Simulation summary

| Crystal | Symmetry | System | Functional | Remark | Highest zone-center phonon [cm-1] | measured |
|---|---|---|---|---|---|---|
| RbNaMgO<sub>2</sub> | C2/c | +1.5% biaxial strain in the (001) plane | r2SCAN+D3(BJ) | without LO-TO splitting | 570 | - |
| ordered Hf<sub>0.5</sub>Zr<sub>0.5</sub>B<sub>2</sub> | P6/mmm | - | DFT-r2SCAN | without LO-TO splitting | 809 | - |
| B2NP | I-42d | - | GFN1-xTB (tight binding) | without LO-TO splitting | 897 | - |
| MgSiN<sub>2</sub> | Cm | - | DFT-PBEsol | without LO-TO splitting | 967 | MgSiN2 (wurtzite-derived orthorhombic, Pna21): highest zone-centre phonon = 1026 cm⁻¹ (powder, Raman) |